crystal, space group, theory, volume [Å³/atom], experiment
Ti3F6Br5Cl, C2, PBE+D3(BJ), 24.4, -
ZrTiV2Si8, C222, r2SCAN, 13.9, -
ZnSiN2, R-3m, SevenNet-l3i5 (machine-learned potential), 8.9, -
Nb2O5, Pmmn, PBEsol, 13.8, Nb2O5 (C2/c): volume = 11.91 Å³/atom (diffraction)
PtS2, Pnnm, revPBE, 18.7, PtS2 (P-3m1): volume = 18.26 Å³/atom (diffraction)
CdHgZnTe3, Imm2, Stillinger-Weber (force field), 31.9, -
Ga4P3As, Pmm2, MACE-MPA-0 (machine-learned potential), 21.5, -
Ba2SrNb3O9, P-3m1, PBEsol, 13.4, -
GaAl3N3P, P3m1, MACE-MPA-0 (machine-learned potential), 12.8, -
thortveitite-type Sc2Si2O7, -, MACE-MPA-0 (machine-learned potential), 11.9, volume = 11.47 Å³/atom (diffraction)
InAlSbAs, P3m1, SevenNet-0 (machine-learned potential), 29.9, -
TaRuO4, Cmmm, SevenNet-0 (machine-learned potential), 11.5, -
TiMoC, P3m1, PET-OMat-S (machine-learned potential), 12.7, -
Hg2PBr, R3m, PET-OMat-S (machine-learned potential), 31.6, -
Al3InN4, P-43m, PBEsol, 11.6, -
thortveitite-type Mg2As2O7, -, SevenNet-0+D3(BJ) (machine-learned potential), 12.0, volume = 11.77 Å³/atom (diffraction)